Simulation summary

TiV2Au (F-43m), lattice parameters set to TiV2Ir values by PBEsol -> electronic density of states near the Fermi level (within about 0.2 eV) 1.179 states/eV per atom, mean magnitude of the group velocity on the Fermi surface 2.348 10⁵ m/s, free-carrier plasma energy averaged over all directions 3.886 eV, ⟨ρλ⟩ (orientational average) 8.603 10⁻¹⁶ Ω m²
Ba2Mg (I4/mmm), lattice parameters set to Ba2Al values by PBEsol -> calculated energy band gap 0.00 eV
ScAu4Al (F-43m) by r2SCAN -> lowest zone-centre optic mode frequency (negative when imaginary) -67.49 cm-1
CuZnSb (Cmcm) by r2SCAN (remark: doubtful) -> electronic density of states near the Fermi level (within about 0.2 eV) 0.265 states/eV per atom
In3Ga3P4Sb2 (P3m1), +4.5% [11-20]/[1-100] shear strain by PBEsol -> lowest zone-centre optic mode frequency (negative when imaginary) 25.34 cm-1
Cs2AgPbF6 (Fm-3m) by TM -> V/N 19.3 Å³ per atom
Sr2AgMg (Amm2), on the lattice of Sr2AgZn by r2SCAN -> calculated energy band gap 0.00 eV
SnGe4C (I-4m2), pressure: 3 GPa by PBEsol+D3 -> V/N 19.6 Å³ per atom
BaMgSe2O6 (R-3) by SevenNet-0+D3(BJ) (machine-learned potential) -> lowest zone-centre optic mode frequency (negative when imaginary) 64.55 cm-1
FrLaS2 (P63/mmc), on the lattice of FrLuS2 by PBEsol (remark: without LO-TO splitting) -> highest Γ-point phonon frequency 315 cm-1
Rh2CuGe (Fm-3m) by PET-OMat-S (machine-learned potential) -> V/N 13.4 Å³ per atom
Hf3Si4C7 (R3m) by r2SCAN (remark: doubtful) -> reciprocal of the direction-averaged inverse hole effective mass 2.427 mₑ
Ca2SnO4 (Pbam), pressure: 12 GPa by r2SCAN -> calculated E_g^dir 3.911 eV [observed: Ca2SnO4 (Pbam) at ambient pressure: band gap = 5.05 eV]
Ti2LiSn (Cmmm) by rev-vdW-DF2 -> electronic density of states near the Fermi level (within about 0.4 eV) 1.074 states/eV per atom
VCo3Al2 (P4/mmm), under uniaxial strain of +2.4% in the [001] direction by HSE06 -> net magnetization 0.43 μB per atom
Sc2Mn2RuSn (C2/m) by r2SCAN+rVV10 -> electronic density of states near the Fermi level (within about 0.4 eV) 0.635 states/eV per atom, spin polarisation of the electronic states near the Fermi level -27.06 %, largest local spin magnetic moment μ_spin 3.838 Bohr magnetons
Nb6Cr (C2/m), under uniaxial strain of -0.5% in the [100] direction by optB86b-vdW -> calculated energy band gap 0.00 eV
4H-SiC, pressure: 7.5 GPa by LDA -> calculated E_g^dir 3.345 eV [observed: SiC (3C, F-43m) at ambient pressure: smallest direct gap = 5.8 eV (X5v-X1c critical point transition, assigned with band calculation, reflectivity)]
Ge3N4 (I-43d) by MGGAC -> calculated energy band gap 2.88 eV
MgGa2Se4 (P-42m) by PBEsol -> lowest zone-centre optic mode frequency (negative when imaginary) 74.32 cm-1
HfZrO4 (I-4m2), +1.5% biaxial strain in the (001) plane by vdW-DF-C09 -> E_strained − E_unstrained 5.145 meV/atom, mean in-plane stress (negative in compression) 3.939 GPa
La4NiIr3 (Pm) by PBEsol -> formation enthalpy -0.42 eV/atom
Li2NaInCl6 (R3) by CAM-B3LYP -> calculated energy band gap 8.10 eV
Cd2Zn2S3Te (R3m) by MACE-MPA-0 (machine-learned potential) -> B_0 46 GPa
orthorhombic-II HfO2 by HSE06 -> calculated E_g^dir 4.979 eV [observed: HfO2 (monoclinic, P21/c): smallest direct gap = 5.61 eV (powder, 300 K, diffuse reflectance)]
Na3LuO3 (Pm-3m) by PBEsol -> formation enthalpy -2.14 eV/atom
Rb2CdF2I2 (I4/mmm), biaxially strained by -1% in the (001) plane by PBEsol -> lowest zone-centre optic mode frequency (negative when imaginary) 36.60 cm-1, average ε_∞ 3.452, mean long-wavelength refractive index 1.858, optical anisotropy Δn (n_e − n_o) 0.155
Zr4Ta4Se3S (I4mm) by rVV10 -> B_0 80 GPa
SnGe5Si2 (P3m1) by PBEsol -> V/N 23.4 Å³ per atom
TaPd2 (Immm) by PBEsol -> EPC constant λ 0.440, mean free path of electrons at 300 K 8.222 nm
BaCu2HfSe4 (I222) by BLYP -> electron effective mass m* 0.56 mₑ
CaZn5O6 (P31m) by rigid-ion Morse (force field) -> single-crystal elastic constant C44 36.80 GPa, Poisson's ratio ν_H in the Hill approximation 0.391, longitudinal acoustic velocity (polycrystalline average) 5.833 km/s, transverse wave speed c_T in a polycrystalline solid 2.464 km/s, Debye temperature from elastic wave velocities 357.2 K